First-principles data

## tungstenite (tungsten disulphide) in #194
r2SCAN+rVV10 results
stiffness matrix element C33: 50.78 GPa
stiffness matrix element C44: 16.36 GPa
Poisson's ratio (Voigt–Reuss–Hill average): 0.216

## TaSi₃C₄ in #156
GFN1-xTB (tight binding) results
stiffness matrix element C33: 369.0 GPa
stiffness matrix element C44: 51.38 GPa
Poisson's ratio (Voigt–Reuss–Hill average): 0.308
longitudinal sound velocity vl (polycrystalline): 7.217 km/s
transverse acoustic velocity vT in polycrystalline form: 3.803 km/s
Debye temperature from elastic constants: 554.0 K

## ordered AlP₀.₂₅As₀.₅Sb₀.₂₅ in #156
GGA-PBE results
stiffness matrix element C33: 136.9 GPa
stiffness matrix element C44: 29.61 GPa
Poisson's ratio (Voigt–Reuss–Hill average): 0.261
empirically predicted hardness HV: 5.509 GPa
longitudinal sound velocity vl (polycrystalline): 5.681 km/s
transverse acoustic velocity vT in polycrystalline form: 3.231 km/s

## BCT-zinc(II) oxide
GGA-PBE results
stiffness matrix element C33: 210.4 GPa
stiffness matrix element C44: 33.49 GPa

## hexagonal cadmium(II) sulfide
AM05 results
stiffness matrix element C33: 93.98 GPa
stiffness matrix element C44: 16.04 GPa
Poisson's ratio (Voigt–Reuss–Hill average): 0.358
longitudinal sound velocity vl (polycrystalline): 4.174 km/s
transverse acoustic velocity vT in polycrystalline form: 1.964 km/s
Debye temperature from elastic constants: 224.9 K
expt.: C33 94.4 GPa (greenockite, single crystal, 298 K), C44 14.6 GPa (wurtzite), Poisson's ratio 0.38 (hexagonal, 293 K, polycrystal average from single-crystal data), longitudinal speed of sound 4.24 km/s (wurtzite), transverse speed of sound 1800 m/s (hexagonal, class 6mm, piezoelectrically stiffened shear mode v4D), Debye temperature 219 K (wurtzite, 0 K)

## Mo₂TiN₃ in #187
GGA-PBEsol results
stiffness matrix element C33: 731.2 GPa
stiffness matrix element C44: 189.1 GPa
Poisson's ratio (Voigt–Reuss–Hill average): 0.244
longitudinal sound velocity vl (polycrystalline): 8.900 km/s
transverse acoustic velocity vT in polycrystalline form: 5.177 km/s
Debye temperature from elastic constants: 799.5 K

## ordered Ga₀.₅Al₁.₅O₃ in #148
r²SCAN results
stiffness matrix element C33: 351.9 GPa
stiffness matrix element C44: 92.16 GPa
Poisson's ratio (Voigt–Reuss–Hill average): 0.243
longitudinal sound velocity vl (polycrystalline): 9.220 km/s
transverse acoustic velocity vT in polycrystalline form: 5.370 km/s
Debye temperature from elastic constants: 844.7 K

## ordered In₀.₅Ga₀.₅Se in #187
optB88-vdW results
stiffness matrix element C33: 46.19 GPa
stiffness matrix element C44: 9.14 GPa
Poisson's ratio (Voigt–Reuss–Hill average): 0.264

## WZ indium(III) phosphide
revPBE+D3(BJ) results
stiffness matrix element C33: 131.7 GPa
stiffness matrix element C44: 24.83 GPa

## ordered Cd₀.₅Zn₀.₅Te in #115
GGA-PBE results
stiffness matrix element C33: 54.14 GPa
stiffness matrix element C44: 22.83 GPa
Poisson's ratio (Voigt–Reuss–Hill average): 0.308
longitudinal sound velocity vl (polycrystalline): 3.354 km/s
transverse acoustic velocity vT in polycrystalline form: 1.765 km/s
Debye temperature from elastic constants: 183.6 K

## Li₂TaSbO₆ in #148
GGA-PBE results
stiffness matrix element C33: 274.4 GPa
stiffness matrix element C44: 119.3 GPa

## TaSiC₂ in #186
GGA-PBE results
stiffness matrix element C33: 337.9 GPa
stiffness matrix element C44: 71.56 GPa

## α-germanium monotelluride in #160
GGA-PBE results
stiffness matrix element C33: 35.96 GPa
stiffness matrix element C44: 26.00 GPa
Poisson's ratio (Voigt–Reuss–Hill average): 0.208
longitudinal sound velocity vl (polycrystalline): 3.329 km/s
transverse acoustic velocity vT in polycrystalline form: 2.021 km/s
Debye temperature from elastic constants: 217.8 K
expt.: Poisson's ratio 0.27 (resonant ultrasound spectroscopy at room temperature), longitudinal speed of sound 3.384 km/s (rhombohedral, ceramic, 300 K, ultrasonic flaw detector), transverse speed of sound 1.959 km/s (rhombohedral, ceramic, 300 K, ultrasonic flaw detector), Debye temperature 205 K (trigonal, distorted NaCl, calorimetric, 3-D Debye fit to heat capacity, 50 K to room temperature)

## CsKHfF6 in P3m1
WC results
stiffness matrix element C33: 37.76 GPa
stiffness matrix element C44: 9.24 GPa

## YSc₂InN₄ in #139
DFT-LDA results
stiffness matrix element C33: 363.2 GPa
stiffness matrix element C44: 130.8 GPa
Poisson's ratio (Voigt–Reuss–Hill average): 0.238
longitudinal sound velocity vl (polycrystalline): 7.905 km/s
transverse acoustic velocity vT in polycrystalline form: 4.633 km/s
Debye temperature from elastic constants: 665.9 K

## Ta₂NbC₃ in #164
GGA-PBEsol results
stiffness matrix element C33: 579.4 GPa
stiffness matrix element C44: 269.4 GPa
Poisson's ratio (Voigt–Reuss–Hill average): 0.224
longitudinal sound velocity vl (polycrystalline): 7.188 km/s
transverse acoustic velocity vT in polycrystalline form: 4.289 km/s
Debye temperature from elastic constants: 636.1 K

## r-boron nitride
GFN1-xTB (tight binding) results
stiffness matrix element C33: 10.38 GPa
stiffness matrix element C44: 0.44 GPa

## Ca₄P₂O in #139, at the lattice parameters of Ca₄As₂O
GGA-PBEsol results
stiffness matrix element C33: 102.7 GPa
stiffness matrix element C44: 38.93 GPa
Poisson's ratio (Voigt–Reuss–Hill average): 0.192
longitudinal sound velocity vl (polycrystalline): 6.594 km/s
transverse acoustic velocity vT in polycrystalline form: 4.074 km/s
Debye temperature from elastic constants: 475.8 K

## In₃P₂As in #119
DFT-LDA results
stiffness matrix element C33: 94.44 GPa
stiffness matrix element C44: 42.41 GPa
Poisson's ratio (Voigt–Reuss–Hill average): 0.295
empirically predicted hardness HV: 4.807 GPa
longitudinal sound velocity vl (polycrystalline): 4.594 km/s
transverse acoustic velocity vT in polycrystalline form: 2.477 km/s

## ordered Sn₀.₁₂₅Ge₀.₁₂₅Si₀.₇₅ in #160
GGA-PBE results
stiffness matrix element C33: 156.3 GPa
stiffness matrix element C44: 47.21 GPa
Poisson's ratio (Voigt–Reuss–Hill average): 0.222
empirically predicted hardness HV: 7.792 GPa
longitudinal sound velocity vl (polycrystalline): 6.597 km/s
transverse acoustic velocity vT in polycrystalline form: 3.946 km/s

## CdBrI in #156
rev-vdW-DF2 results
stiffness matrix element C33: 21.43 GPa
stiffness matrix element C44: 5.42 GPa

## AlSc₂N₃ in #164
r²SCAN results
stiffness matrix element C33: 504.7 GPa
stiffness matrix element C44: 149.5 GPa
Poisson's ratio (Voigt–Reuss–Hill average): 0.217
longitudinal sound velocity vl (polycrystalline): 10.19 km/s
transverse acoustic velocity vT in polycrystalline form: 6.127 km/s
Debye temperature from elastic constants: 924.5 K

## YbMg₂Sb₂ in #164
r²SCAN results
stiffness matrix element C33: 79.55 GPa
stiffness matrix element C44: 33.65 GPa
Poisson's ratio (Voigt–Reuss–Hill average): 0.219
longitudinal sound velocity vl (polycrystalline): 3.998 km/s
transverse acoustic velocity vT in polycrystalline form: 2.397 km/s
Debye temperature from elastic constants: 260.0 K

## magnesium silicon nitride in #156
GGA-PBE results
stiffness matrix element C33: 313.6 GPa
stiffness matrix element C44: 59.81 GPa
Poisson's ratio (Voigt–Reuss–Hill average): 0.268
longitudinal sound velocity vl (polycrystalline): 9.282 km/s
transverse acoustic velocity vT in polycrystalline form: 5.223 km/s
Debye temperature from elastic constants: 775.9 K
expt.: MgSiN2 (Pna21): Poisson's ratio 0.246 (powder), longitudinal speed of sound 10.33 km/s (polycrystal), transverse speed of sound 5.99 km/s (polycrystal), Debye temperature 900 K (polycrystal, from elastic constants)